Calculated properties

[r2SCAN+D3(BJ)] PbCl4 (plumbic chloride) [I-42m], at 3 GPa (remark: without LO-TO splitting): highest zone-center phonon frequency = 348 cm-1
[BLYP] MgZnTe2 [Pmn21]: volume = 33.7 Å³/atom
[PET-OMat-S (machine-learned potential)] As2 Ca1 Mg3 N6 [P1]: bulk modulus = 119 GPa
[DFT-LDA] Ni2 Si2 Zr1 [I4/mmm]: volume = 13.1 Å³/atom; vs measured: volume 13.61 Å³/atom (diffraction)
[rVV10] MnGa2S4 [P-3m1] (remark: not the ground state): density of states within about 0.2 eV of the Fermi level = 0.185 states/eV per atom, spin polarisation near the Fermi level = 43.53 %, largest spin moment on one atom = 4.270 μB
[DFT-LDA] BaNiGa [P-6m2]: volume = 23.2 Å³/atom
[GGA-PBEsol] ordered MgSe0.5Te0.5 [P3m1]: lowest optical phonon at the zone centre (negative if imaginary) = 45.31 cm⁻¹, mean lattice thermal conductivity at 300 K = 7.949 W/(m K), lattice thermal conductivity across the c axis at 300 K = 8.426 W/(m K), lattice thermal conductivity along the c axis at 300 K = 6.994 W/(m K), mean lattice thermal conductivity at 300 K with a single isotope of each element = 8.269 W/(m K)
[GGA-PBEsol] Ge1 Mo2 Si1 Ti2 [P4mm] (remark: doubtful: the cell is unstable against strain in DFT): elastic constant C11 = 196.3 GPa, elastic constant C12 = 252.6 GPa, elastic constant C13 = 94.86 GPa, elastic constant C33 = 368.1 GPa, elastic constant C44 = 61.43 GPa